trigonal CF2Ti2 (P-3m1, no. 164) was studied in r²SCAN, where its mean atomic volume equals 11.5 A^3/atom. Within r²SCAN, a (2 0 1) slab of orthorhombic Ir3Sn4 (Pnma, no. 62) is found to have a work function of 4.45 eV. Within r2SCANh, triclinic BiGe4P15Si4Zn8 (P1, no. 1) is found to have a calculated E_gap of 1.59 eV. Within r²SCAN, tetragonal In3Pd12Ta (I4/mmm, no. 139) is found to have a rigidity modulus of 58 GPa and a modulus of elasticity of 156 GPa. Germanium dissolved at low concentration in monoclinic C3V2Zr2 (C2/m, no. 12) was studied in r²SCAN, where its solution energy of Ge on the C site equals 2.18 eV, its ΔH_sol(Ge on C site) at saturation equals 3.41 eV and its ΔV per Ge-for-C substitution equals 11.9 Å3. hexagonal GaPt (P63/mmc, no. 194) was studied in r²SCAN, where its K0 equals 159 GPa. Within the study of a defect (r2SCAN+rVV10, against HSE06's band edges), a Ti-for-Ga substitution (Ti_Ga) in monoclinic AgGaSTe (Cc, no. 9) is found to have an E_f(defect) at EF = (EV + EC)/2 for the most favorable chemical potentials of 1.41 eV. Within the study of a defect (r2SCAN, against HSE06's band edges, with one trapped carrier's self-interaction removed), a Li interstitial (Li_i) in monoclinic O6Si2Zr (C2/c, no. 15) is found to have an E_f(defect) at EF = (EV + EC)/2 for the most favorable chemical potentials of -0.98 eV and a midgap interstitial formation energy E_form relative to the elemental phase of -2.40 eV. Within a fit to the RPA's screening (on r2SCAN's bands), monoclinic Ca3Cl2O4Si (P21/c, no. 14) is found to have an inverse range of the dielectric screening of 1.35 Å⁻¹. Within r2SCAN+U+rVV10, Li2FeCl4 (Imma) is found to have a magnetic moment of 0.00 μ_B/atom. cubic PbPdY (F-43m, no. 216) was studied in r²SCAN, where its weighted surface energy of the Wulff shape equals 1.081 J m-2, its equilibrium morphology flatness equals 1, its elongation of the Wulff polyhedron equals 1, its sphericity of the equilibrium crystal shape equals 0.97 and its E_form (5 nm NP) equals -0.581 eV per atom. Within r²SCAN, orthorhombic GeNiSr (Pnma, no. 62) is found to have an elongation of the Wulff polyhedron of 1.58, an equilibrium morphology flatness of 1.17, an area fraction of the dominant facet family in the Wulff shape of 32 %, a weighted surface energy of the Wulff shape of 0.86 J m-2, an E_form (5 nm NP) of -0.390 eV per atom and a sphericity of the equilibrium crystal shape of 0.90. orthorhombic AgK2NbS4 (Fddd, no. 70) was studied in r²SCAN, where its volumetric mass density equals 3.02 g/cc, its decomposition energy ΔEd (compound minus competing phases) equals -2 meV/atom and its cohesive energy of the solid equals 4.02 eV per atom. A (1 0 0) slab of A15 IrNb3 was studied in r²SCAN, where its molecular CH4 adsorption energy (DFT, r2SCAN) equals -0.24 eV. Within first-order quasi-harmonic phonons in HSE06 (with r2SCAN's k-mesh correction), Sr2ZnN2 (I4/mmm) is found to have a HSE06 equilibrium volume at 300 K with phonon contributions of 19.27 A^3/atom and a fraction of the positive contribution to thermal expansion canceled by modes with negative Grüneisen parameters at 300 K (HSE06) of 0.00 %. When it is measured, the volume is 19.24 Å³/atom (diffraction). orthorhombic Ba2N3V (Cmce, no. 64) was studied in r²SCAN, where its volumetric mass density equals 5.51 g/cc, its decomposition energy ΔEd (compound minus competing phases) equals -181 meV/atom and its cohesive energy of the solid equals 5.14 eV per atom. Within r²SCAN, a (20-21) slab of hcp Y is found to have a work function of 3.15 eV. Experimentally, Y (hcp, P63/mmc) has a work function of 3.1 eV (polycrystal). Within r²SCAN, cubic Be26FeSe27 (F-43m, no. 216) (remark: the magnetic order is undecided) is found to have a magnetic moment of 0.07 μ_B/atom. Within r²SCAN, HfNb3C4 (Cmmm) is found to have a volumetric mass density of 9.10 g/cc, a decomposition energy ΔEd (compound minus competing phases) of 2 meV/atom, a cohesive energy of the solid of 7.77 eV per atom and a DOS(EF) of 0.35 per eV per atom. Within r2SCAN+rVV10, the (103) surface of PrZnSbO (P4/nmm) (remark: may be polar) is found to have a surface energy γ of 0.92 J m-2. Within r²SCAN, cubic Ag2CdTh (Fm-3m, no. 225) is found to have a volumetric mass density of 10.32 g/cc, a decomposition energy ΔEd (compound minus competing phases) of 9 meV/atom, a cohesive energy of the solid of 3.34 eV per atom and a DOS(EF) of 0.43 per eV per atom. Within QSGW, cubic O3Sc2 (Ia-3, no. 206) is found to have an Eg^dir (QSGW) of 7.87 eV. Experiment gives O3Sc2 (Ia-3) a band gap of 6.3 eV (bixbyite). orthorhombic CuPS (Pnma, no. 62) was studied in r2SCAN+rVV10, where its volumetric mass density equals 4.10 g/cc, its decomposition energy ΔEd (compound minus competing phases) equals 4 meV/atom and its cohesive energy of the solid equals 3.88 eV per atom. A (1 1 6) slab of tetragonal La2MoO6 (I41/acd, no. 142) was studied in r2SCAN+U, where its ΔE_H* (anion site) equals -0.57 eV.